AgCuHgSiSe₄ in I4̄, tetragonal by HSE06 hybrid DFT → ΔHf -0.39 eV/atom
cubic perovskite calcium titanium oxide by LDA+U → average volume per atom 11.1 Å³ per atom; vs lab value: CaTiO3 (Pnma): volume 11.18 Å³/atom (298 K, diffraction)
Y6Ir4AgAu in I4/mmm by rev-vdW-DF2 → N(E) within ~0.4 eV of EF 0.576 states/eV per atom
Fe₃Pt₂Pd₃ in P4̄m2, tetragonal, under biaxial strain of +3% in the (001) plane by DFT (PBEsol) → strain component in the direction normal to (001) -3.908 %
Na₂RuBr₆ in R3̄, rhombohedral by rev-vdW-DF2 (remark: without LO-TO splitting) → top zone-centre optical mode 232 cm⁻¹
HfTi₂S₆ in C2/m, monoclinic by HSE06 hybrid DFT → computed band gap 0.94 eV
Pb₃Nb₂TiO₉ in P3̄m1, trigonal by r²SCAN+rVV10 → computed band gap 0.00 eV
C₂Cl₆Zn in P2₁/c, monoclinic, P = 2 GPa by HSE06+D3 (remark: doubtful) → mh* (harmonic average over directions) 1.768 m_e
WPtNi₂Al₄ in R3m, rhombohedral, uniaxially strained by +2.25% along [112̄0] by r2SCAN meta-GGA → lattice parameter c 20.82 angstrom, density 9.364 g/cm3, average nearest-neighbor distance ⟨dNN⟩ 2.508 angstrom, shortest center-to-vertex distance in the W coordination polyhedron 2.585 angstrom, longest W–neighbour distance in the first coordination sphere 3.060 angstrom, average lateral strain -0.733 %
parawollastonite-type cadmium metasilicate, uniaxially strained by +1% along [010] by HSEsol → effective mass of electrons 0.38 m_e
Zn3CuS4 in P-43m by r²SCAN+D4 → N(E) within ~0.2 eV of EF 0.618 states/eV per atom
Li₂Ti₃VO₈ in P4₃32, cubic by r2SCAN meta-GGA (remark: not the ground state) → magnetization M 0.21 μB per atom
Na₂InBiI₆ in R3, rhombohedral, under biaxial strain of -1% in the (0001) plane by CHGNet 0.3.0 (machine-learned potential) → average volume per atom 43.5 Å³ per atom
β-InSe in P63/mmc, +2% uniaxial strain along [0001] by optB86b-vdW → computed band gap 0.50 eV; vs lab value: unstrained InSe (P63/mmc): band gap 1.27 eV (300 K, optical absorption)
Au₄Zn₄Ge in I4/mmm, tetragonal by r²SCAN+SOC → N(E) within ~0.2 eV of EF 0.278 states/eV per atom
LaOsAl₄ in Pmma, orthorhombic, under biaxial strain of +2.4% in the (010) plane by HSE06 hybrid DFT → N(E) within ~0.4 eV of EF 0.306 states/eV per atom
Se₃Te₂ in Cc, monoclinic, under biaxial strain of +2.4% in the (001) plane by rev-vdW-DF2 → effective mass of electrons 0.41 m_e
Cs3KAg2As2 in Pm by DFT (PBEsol) → transverse acoustic velocity vT in polycrystalline form 1.253 km/s, Debye temperature derived from elastic moduli 129.3 K
ScFeC₂ in Amm2, orthorhombic by DFT (PBEsol) → ΔHf -0.36 eV/atom
SnTiMoSe₆ in P3m1, trigonal by HSE06 hybrid DFT → computed band gap 0.00 eV
Cs₂CdSnTeSe₃ in P2₁, monoclinic by r2SCAN meta-GGA → effective mass of electrons 0.89 m_e
ScBiO₄ in Cmmm, orthorhombic by HSE06 hybrid DFT → ΔHf -2.03 eV/atom
NiCo2CuSn4 in C2/m by DFT (PBEsol) → bulk modulus 125 GPa
Sc₅Co₄Pd in P4/mmm, tetragonal, under biaxial strain of -1% in the (001) plane by DFT (PBEsol) → average volume per atom 14.9 Å³ per atom